At the rVV10 level, In4(P2S6)3 (space group P21/c) shows a volume of 23.0 Å³ per atom. Experimentally, it has a volume of 22.39 Å³/atom (diffraction).
According to r2SCAN+D4, D0a NbNi3 has a volume of 11.9 Å³ per atom. In the lab, NbNi3 (Pmmn) shows a volume of 12.44 Å³/atom (diffraction).